Measurements on ZnTe (F-43m) find a highest zone-centre phonon of 177 cm⁻¹ (zinc blende, single crystal, 300 K, off-resonance Raman). According to HSE06+D3, zinc telluride (remark: without LO-TO splitting) has a highest optical phonon frequency at Γ of 190 1/cm.